DFT results

When orthorhombic HfSn3S4O4 [Cmmm, no. 65] is calculated with DFT (PBEsol) (remark: doubtful: it includes the strain energy of another functional's geometry), the ΔEf is -1.1 eV/atom.
We ran DFT (PBEsol) on TiVSi4 [Amm2] and found that its ΔEf is -0.5 eV/atom.
We ran DFT (PBE) on C15 ZrMn2 [Fd-3m, no. 227] (in the ferromagnetic phase) and found that its ΔEf is -0.2 eV/atom. Experimentally, ZrMn2 (P63/mmc) has a formation enthalpy of -74.1 kJ/mol (powder, high-temperature direct synthesis calorimetry).
We ran DFT (PBE) on orthorhombic Pb2SnS4 [Ama2, no. 40] and found that its ΔEf is -0.4 eV/atom.
We ran r2SCAN+D3(BJ) on GeC [P63/mmc] (started as NiAs type) and found that its ΔEf is 1.3 eV/atom.
We ran r2SCAN meta-GGA on CuAl2O4 [Fd-3m] and found that its ΔEf is -2.6 eV/atom. Measurements on it find a formation enthalpy of -1823 kJ/mol (298 K).
We ran DFT (PBE) on orthorhombic LuMn2Fe2Ge2 [P2_12_12, no. 18] and found that its ΔEf is -0.3 eV/atom.
When Ca2GaSn [Amm2] is calculated with DFT (PBEsol), the ΔEf is -0.6 eV/atom.
When orthorhombic Y3CuAg2Mg3 [Amm2, no. 38] is calculated with r2SCAN meta-GGA, the ΔEf is -0.1 eV/atom.
We ran revTPSS on monoclinic TiV3O8 [P2/m, no. 10] (remark: doubtful: it includes the strain energy of another functional's geometry) and found that its ΔEf is -2.5 eV/atom.
When trigonal ZnGeN2 [P3m1, no. 156] is calculated with r2SCAN meta-GGA (remark: doubtful: it includes the strain energy of another functional's geometry), the ΔEf is -0.1 eV/atom.
We ran vdW-DF on trigonal Cu2MgHfO4 [P-3m1, no. 164] (remark: doubtful: it includes the strain energy of another functional's geometry) and found that its ΔEf is -2.0 eV/atom.
We ran DFT (PBE) on rhombohedral CoCu [R-3m, no. 166] and found that its ΔEf is 0.1 eV/atom.
When wurtzite ZnS [P63mc] (started as wurtzite) is calculated with PBE+D3, the ΔEf is -0.9 eV/atom. In the lab, ZnS (phase not stated) shows a formation enthalpy of -202.9 kJ/mol (298 K).
We ran r2SCAN meta-GGA on WSi3O8 [Pmm2] (remark: doubtful: it includes the strain energy of another functional's geometry) and found that its ΔEf is -2.5 eV/atom.
We ran AM05 on C15 CaAl2 [Fd-3m] (remark: doubtful: it includes the strain energy of another functional's geometry) and found that its ΔEf is -0.3 eV/atom. As measured, it has a formation enthalpy of -100 kJ/mol.
When WFe2B3 [Amm2] is calculated with r2SCAN meta-GGA (remark: doubtful: it includes the strain energy of another functional's geometry), the ΔEf is -0.2 eV/atom.
When ZnBC [P-6m2] is calculated with MACE-MPA-0 (machine-learned potential), the ΔEf is 0.2 eV/atom.
We ran MACE-MPA-0 (machine-learned potential) on tetragonal SnMgO2 [P4mm, no. 99] (remark: doubtful: it includes the strain energy of another functional's geometry) and found that its ΔEf is -1.9 eV/atom.
When FeMoPPb [Pm] is calculated with revPBE (remark: doubtful: it includes the strain energy of another functional's geometry), the ΔEf is 0.1 eV/atom.
We ran SCAN on tetragonal TlAlBi2 [P4/mmm, no. 123] and found that its ΔEf is 0.3 eV/atom.
We ran SevenNet-0 (machine-learned potential) on triclinic ZrTi2NbO8 [P-1, no. 2] and found that its ΔEf is -3.0 eV/atom.
When tetragonal LiAlPb2O6 [P4/mmm, no. 123] is calculated with SevenNet-0 (machine-learned potential), the ΔEf is -0.7 eV/atom.
When CaPt3O6 [Cmmm] is calculated with MACE-MPA-0 (machine-learned potential), the ΔEf is -1.2 eV/atom.
When CoNi3Cu8 [Pm-3m] is calculated with DFT (PBE), the ΔEf is 0.5 eV/atom.
We ran DFT-LDA on cubic In4P3N [P-43m, no. 215] and found that its ΔEf is -0.1 eV/atom.
We ran AM05 on HfVN2 [P-3m1] (remark: doubtful: it includes the strain energy of another functional's geometry) and found that its ΔEf is -1.2 eV/atom.
When Sn5C3Ge2 [Imm2] is calculated with DFT (PBE), the ΔEf is 0.6 eV/atom.
When BiRuO3 [R3c] is calculated with LAK (remark: doubtful: it relaxed to a cell whose proportions differ from the given one's by over 8%), the ΔEf is -1.2 eV/atom.
When RuAg2Co3 [P3m1] is calculated with MACE-MPA-0 (machine-learned potential), the ΔEf is 0.3 eV/atom.
When WReS4 [P-6m2] is calculated with DFT-LDA (remark: doubtful: it includes the strain energy of another functional's geometry), the ΔEf is -0.7 eV/atom.
When trigonal TaWMo2S8 [P3m1, no. 156] is calculated with r2SCAN+rVV10 (remark: doubtful: it includes the strain energy of another functional's geometry), the ΔEf is -1.1 eV/atom.